ZrNb2N3 in P-3m1, on the lattice of TiNb2N3 by DFT (PBE) -> density of states within about 0.2 eV of the Fermi energy 0.383 states/eV per atom
GeSi8C in Imm2, +1.12% shear strain between [010] and [100] by GFN1-xTB (tight binding) -> calculated Eg (direct) 0.165 eV
Mg2CdHg3O6 in R3 by MACE-MPA-0 (machine-learned potential) -> lowest zone-center optical phonon frequency (negative if imaginary) 34.95 cm^-1
epsilon-GaTe by revPBE+D3 -> calculated Eg (direct) 0.331 eV; vs measured: GaTe (P63/mmc): smallest direct gap = 1.45 eV (film, optical transmission)
monoclinic GeNi₃Pd₃Si₂ in Pm, No. 6, uniaxial strain ε = +3% along [100] by PET-OMat-S (machine-learned potential) -> strain energy per atom 2.973 meV per atom, uniaxial normal stress (compression negative) 2.617 GPa
orthorhombic AsCaHgI in Pmm2, No. 25 by DFT (PBE) (remark: doubtful) -> directional harmonic mean hole mass ⟨1/mh*⟩⁻¹ 1.869 mₑ
orthorhombic CdClHgP in Pmm2, No. 25, (010)-plane biaxial strain: +2.4% by MACE-MPA-0 (machine-learned potential) (remark: without LO-TO splitting) -> ω_max(Γ) 370 cm^-1
fluorite-type Cl₂Sr in Fm3̄m, No. 225, (001)-plane biaxial strain: +1% by r²SCAN+D3(BJ)-ATM (remark: without LO-TO splitting) -> ω_max(Γ) 189 cm^-1
gamma-CuTi in P4/nmm, No. 129, (001)-plane biaxial strain: +0.75% by DFT (PBEsol) -> density of states within about 0.2 eV of the Fermi energy 0.605 states/eV per atom, ⟨vF⟩ 3.847 10⁵ m/s, strain energy per atom 0.507 meV per atom, ⟨σ∥⟩ (tension positive) 1.336 GPa
orthorhombic K₂NbO₆Ta in Amm2, No. 38 by DFT-LDA -> mean atomic volume 19.0 Å³/atom
orthorhombic KLaO₆Ru₂ in Amm2, No. 38, (001)-plane biaxial strain: +4.5% by r²SCAN+rVV10 -> calculated band gap 0.00 eV
SbScSe₂Te, freestanding sheet by DFT-LDA -> nearest-neighbor distance averaged over all atoms 2.715 Å, distance between the outermost atomic planes 6.818 Å, a-axis lattice constant 3.959 Å, unit-cell edge length b 6.955 Å, average nearest-neighbor distance at the 6-coordinate Sc site 2.805 Å
monoclinic Bi₄BrO₄P in C2/m, No. 12 by DFT (PBEsol) -> average nearest-neighbor distance at the 22-coordinate Br site 3.638 Å
cubic BSc₃Sn in Pm3̄m, No. 221 by PET-OMAD-S (machine-learned potential) -> speed of sound (longitudinal, polycrystalline) 6.238 km/s, shear sound speed (polycrystalline) 3.898 km/s, elastic Debye temperature θD 475.1 K
AuMg3 in P-6m2 by AM05 -> E_form -0.18 eV atom⁻¹
tetragonal scheelite INaO₄, (001)-plane biaxial strain: +1.5% by optB88-vdW -> mean atomic volume 14.8 Å³/atom; vs measured: unstrained INaO4 (I41/a): volume = 14.18 Å³/atom (diffraction)
hexagonal Fe₃Li₂O₈Te in P6₃mc, No. 186 by DFT (PBEsol) -> density of states within about 0.4 eV of the Fermi energy 0.556 states/eV per atom, degree of spin polarisation around EF -31.44 %, max. atomic spin moment ms 3.540 Bohr magnetons
rhombohedral CGe₄Si₄Sn in R3m, No. 160, at 3 GPa by LAK -> calculated band gap 0.00 eV
Mg2CdZn3Se6 in P3m1, +1% biaxial strain in the (11-20) plane by DFT (PBEsol) -> a-axis lattice constant 4.115 Å, lattice constant c 20.46 Å, calculated density 4.645 g cm⁻³, nearest-neighbor distance averaged over all atoms 2.493 Å, minimum first-shell distance around Zn 2.449 Å, longest Zn–neighbour distance in the first coordination sphere 2.499 Å
ScHgC2 in P4/nmm by DFT (PBE) -> mean atomic volume 16.7 Å³/atom
trigonal AlGa₂P₃ in P3m1, No. 156 by DFT (PBEsol) -> mean atomic volume 20.3 Å³/atom
cubic double perovskite Ba₂FeMoO₆ by DFT-LDA -> density of states within about 0.2 eV of the Fermi energy 0.201 states/eV per atom, degree of spin polarisation around EF -99.99 %, max. atomic spin moment ms 3.698 Bohr magnetons; vs measured: ordered moment = 4.1 μB (for Fe, 10 K, neutron powder diffraction)
cubic Ag₂NiSn in F4̄3m, No. 216, uniaxial strain ε = -1.5% along [001] by DFT (PBE) -> calculated band gap 0.00 eV
monoclinic HfPtSe₄ in C2/m, No. 12, (100)-plane biaxial strain: -1.6% by rev-vdW-DF2 -> mean atomic volume 23.1 Å³/atom